Computed values

* NiPSe3 (nickel phosphorus triselenide) [C2/m, No. 12]: r2SCAN+rVV10 (remark: not the ground state) unit-cell parameter a 6.142 angstrom, unit cell dimension b 10.64 angstrom, c-axis length 6.910 angstrom, theoretical density 5.027 g/cm^3, average nearest-neighbour interatomic distance 2.272 angstrom, β (conventional cell) 107.1 °; vs observed: a = 6.13, b = 10.617, c = 6.868 Å (295 K, powder X-ray diffraction, on the paper's own axes)
* BiSeO [I4/mmm], S substituting for Se, 1 in 10: r²SCAN unit-cell parameter a 3.988 angstrom, c-axis length 15.46 angstrom, average distance from the dopant site to its nearest neighbor 2.226 angstrom, ΔV/V (per-atom volumes) -0.815 %
* arsenopyrite-type iridium dinitride, Ru substituting for Ir (Ru(Ir)), substituted fraction x = 1/12: r²SCAN unit-cell parameter a 4.842 angstrom, unit cell dimension b 4.897 angstrom, c-axis length 4.880 angstrom, avg. dopant–NN distance (6 neighbors) 2.069 angstrom, ΔV/V (per-atom volumes) -0.094 %
* AlFe6Ga [P4/mmm, No. 123], Ni substituting for Fe (Ni(Fe)) (next to 4 Al and 8 Fe), 16.7% Ni substitution: r²SCAN unit-cell parameter a 3.550 angstrom, c-axis length 7.622 angstrom, avg. dopant–NN distance (12 neighbors) 2.568 angstrom, ΔV/V (per-atom volumes) -0.635 %
* MoNb3Ru [C2/c, No. 15], vanadium substituting for Mo, substituted fraction x = 1/6: r²SCAN unit-cell parameter a 4.517 angstrom, unit cell dimension b 16.19 angstrom, c-axis length 4.512 angstrom, avg. dopant–NN distance (8 neighbors) 2.744 angstrom, ΔV/V (per-atom volumes) -0.457 %
* CsNa2RbS2 [P4mm, No. 99]: r²SCAN unit-cell parameter a 4.753 angstrom, c-axis length 7.737 angstrom
* gupeiite (triiron silicide), vanadium substituting for Fe (next to 8 Fe), substituted fraction x = 1/24: GGA-PBEsol unit-cell parameter a 5.523 angstrom, avg. dopant–NN distance (8 neighbors) 2.384 angstrom, ΔV/V (per-atom volumes) -0.242 %
* ilmenite lithium metaniobate, Se substituting for Nb (Se(Nb)), substituted fraction x = 1/8: HSE unit-cell parameter a 5.186 angstrom, c-axis length 14.39 angstrom, avg. dopant–NN distance (6 neighbors) 1.999 angstrom, ΔV/V (per-atom volumes) 0.207 %
* PRhTa [Pnma, No. 62], Sb substituting for P (Sb(P)), substituted fraction x = 1/8: r²SCAN unit-cell parameter a 6.394 angstrom, unit cell dimension b 3.746 angstrom, c-axis length 7.297 angstrom, avg. dopant–NN distance (9 neighbors) 2.720 angstrom, ΔV/V (per-atom volumes) 3.546 %
* Al3NbTi2 [Cmmm, No. 65]: r²SCAN unit-cell parameter a 3.981 angstrom, unit cell dimension b 11.97 angstrom, c-axis length 4.082 angstrom
* Mn2CoAl [F-43m], Ge substituting for Co, 1 in 8: r²SCAN (remark: doubtful: the run may have ended in a false, metastable or unconverged electronic or spin state) unit-cell parameter a 5.998 angstrom, avg. dopant–NN distance (8 neighbors) 2.705 angstrom, ΔV/V (per-atom volumes) 4.630 %
* Ag2Fr2HfSe4 [C2, No. 5], Hg substituting for Ag (Hg(Ag)) (site 1 of 2), substituted fraction x = 1/8: r²SCAN unit-cell parameter a 6.463 angstrom, unit cell dimension b 14.74 angstrom, c-axis length 6.364 angstrom, avg. dopant–NN distance (4 neighbors) 2.924 angstrom, ΔV/V (per-atom volumes) 2.037 %
* Ga2Al4P5As [Cm]: r²SCAN unit-cell parameter a 12.90 angstrom, unit cell dimension b 3.889 angstrom, c-axis length 10.99 angstrom
* V5CAs3 [P63/mcm], Mo substituting for V (8-fold site), 1 in 20: r²SCAN unit-cell parameter a 7.116 angstrom, c-axis length 5.250 angstrom, avg. dopant–NN distance (8 neighbors) 2.600 angstrom, ΔV/V (per-atom volumes) 0.735 %
* BiSb3SeTe5, Mg substituting for Sb (Mg(Sb)) (site 2 of 3) in a sheet, substituted fraction x = 1/6: r²SCAN unit-cell parameter a 4.251 angstrom, unit cell dimension b 7.395 angstrom, height difference Δz between the highest and lowest atoms 7.475 angstrom, avg. dopant–NN distance (6 neighbors) 2.994 angstrom, relative change in area per atom -0.937 %
* In2Ga4As5Sb [C2]: r²SCAN unit-cell parameter a 17.61 angstrom, unit cell dimension b 5.904 angstrom, c-axis length 5.893 angstrom